With r²SCAN, we obtain for hexagonal magnesium diboride (+0.8% [0001] uniaxial strain) a density of states within about 0.2 eV of the Fermi level of 0.219 states/eV per atom, a mean Fermi velocity of 8.704 10⁵ m/s, a Drude plasma energy (mean over directions) of 7.076 eV, a Drude plasma energy (in the basal plane) of 7.304 eV, a Drude plasma energy (along c) of 6.597 eV and a resistivity times mean free path, ρλ (mean over directions) of 9.330 10⁻¹⁶ Ω m². In the lab, MgB2 (P6/mmm) shows a plasma energy of 6.3 eV (roughly, along c, from the spectral weight below 1.7 eV, at room temperature, by ellipsometry and reflectivity, on a single crystal). In the lab, unstrained MgB2 (P6/mmm) shows a plasma energy of 6.3 eV (in the basal plane, 295 K, ellipsometry and reflectivity).